Cs2TaOI5 (space group I4mm, tetragonal) by DFT (LDA) => volume 37.0 Å³ per atom
Cu4Ag3Sn3 (space group P3m1, trigonal) by OFR2 (remark: doubtful) => density of electronic states g(E) within roughly 0.2 eV on either side of the Fermi level 0.369 states/eV per atom
Bi4SnTe4 (space group C2/m, monoclinic) by PET-OMat-S (machine-learned potential) => volume 35.8 Å³ per atom
In2PAs (space group P3m1) by SCAN+rVV10 => density of electronic states g(E) within roughly 0.4 eV on either side of the Fermi level 0.349 states/eV per atom
Zr3TaGa2 (space group P-3m1) by DFT-PBEsol => volume 18.6 Å³ per atom
GeSi5 (space group Fmm2, orthorhombic) by GW (G0W0@r²SCAN) => computed VBM–CBM gap 0.64 eV
LaSm3N4 (space group Pm-3m), -3.6% uniaxial strain along [110] by DFT (r2SCAN) => net magnetization 1.88 Bohr magnetons per atom
VCoSi (space group Pnma), +1% biaxial strain in the (010) plane by DFT-PBEsol => volume 11.8 Å³ per atom [lab value: unstrained VCoSi (Pnma): volume = 12.23 Å³/atom (293 K, diffraction)]
Pb2SnZnTe4 (space group P4/mmm, tetragonal) by DFT-PBEsol => density of electronic states g(E) within roughly 0.2 eV on either side of the Fermi level 0.232 states/eV per atom
AuRhGeS4 (space group Imma), -0.75% biaxial strain in the (100) plane by PET-OMat-S (machine-learned potential) => volume 18.9 Å³ per atom
K2TlPO4 (space group Imm2, orthorhombic), -1.5% biaxial strain in the (001) plane by r²SCAN+D3(BJ) (remark: doubtful) => harmonic mean of the directional hole effective masses 1.325 m0
ordered MgSn0.5Si0.5As2 (space group I-4, tetragonal), +2% biaxial strain in the (100) plane by BLYP+D3(BJ) => computed Eg^dir 0.967 eV
NaCdF3 (space group R3c) by PET-MAD-S 1.6 (machine-learned potential) => K0 56 GPa
Cu3Au-type PtCu3, +3% uniaxial strain along [110], other dimensions held by hybrid DFT (HSE06) => computed VBM–CBM gap 0.00 eV [lab value: unstrained PtCu3 (ordered L1_2, Pm-3m): band gap = 0 eV (metallic, no gap)]
Sr2NiO3Cl (space group P4/nmm) by DFT (r2SCAN) => transverse sound velocity vt of the polycrystalline aggregate 2.985 km s⁻¹, elastic Debye temperature θD 396.1 K
ordered CsBaP0.5As0.5 (space group P4mm, tetragonal) by MACE-MPA-0 (machine-learned potential) => softest optical mode frequency at q = 0 (negative if unstable) 35.30 cm⁻¹
sulfur hexafluoride (SF6) (space group Im-3m, cubic), at 6 GPa by HSE06+D3 => computed VBM–CBM gap 9.53 eV
VWTi2C4 (space group R-3m) by MACE-MPA-0 (machine-learned potential) (remark: without LO-TO splitting) => highest Γ-point phonon frequency 699 cm⁻¹
vacancy-ordered double perovskite Rb2SnCl6 (space group Fm-3m), on the lattice of Cs2SnCl6 by AM05 => K0 7 GPa
MgSe2 (space group Pa-3, cubic), on the lattice of MgTe2 by DFT (LDA) => computed VBM–CBM gap 1.19 eV
CrIr7 (space group Fm-3m) by PET-OMat-S (machine-learned potential) => volume 14.2 Å³ per atom
CoZr4N5 (space group I4/m, tetragonal) by MS0 (remark: not the ground state; doubtful: it includes the strain energy of another functional's geometry) => E_f -1.50 eV per atom
ordered Hg0.5Cd0.5S0.75Se0.25 (space group P4/mmm, tetragonal) by hybrid DFT (HSE06) (remark: doubtful: it includes the strain energy of another functional's geometry) => E_f -0.30 eV per atom
post-perovskite ferric oxide, -2.4% biaxial strain in the (001) plane, other dimensions held by DFT (r2SCAN) => net magnetization 1.95 Bohr magnetons per atom [lab value: unstrained Fe2O3 (γ): saturation moment per atom = 0.46 μB]
wurtzite MgS (space group P63mc) by DFT (LDA) => Voigt–Reuss–Hill shear modulus 16.82 GPa, modulus of elasticity (Hill average) 46.09 GPa, elastic modulus C11 85.54 GPa, elastic modulus C12 52.70 GPa, elastic modulus C13 46.77 GPa
TiTa3B4 (space group Pmm2, orthorhombic) by MACE-MPA-0 (machine-learned potential) => E_f -0.85 eV per atom
Ru3Rh2Co7 (space group P3m1, trigonal) by PET-OMat-S (machine-learned potential) => softest optical mode frequency at q = 0 (negative if unstable) 38.00 cm⁻¹
Mn6C2O (space group P4_2/mnm, tetragonal) by DFT-PBEsol => density of electronic states g(E) within roughly 0.4 eV on either side of the Fermi level 0.908 states/eV per atom, spin polarization P close to the Fermi level 3.80 %, maximum site-projected spin moment 1.992 μB
K2SrMnV2O8 (space group P-3m1) by hybrid DFT (HSE06) => E_f -2.53 eV per atom
RbLiHgSe2 (space group I-4m2, tetragonal) by DFT (LDA) => harmonic mean of the directional hole effective masses 0.225 m0, Voigt–Reuss–Hill shear modulus 18.05 GPa, modulus of elasticity (Hill average) 46.49 GPa, elastic modulus C11 69.83 GPa, elastic modulus C12 19.22 GPa
AgSeO3 (space group P2_1/m, monoclinic) by DFT-PBEsol => volume 12.1 Å³ per atom
Cs2KVBr6 (space group Fm-3m, cubic), spins alternating (001) planes by DFT-PBEsol => maximum site-projected spin moment 1.861 μB, total energy referenced to the ferromagnetically initialised calculation 18.72 meV per V atom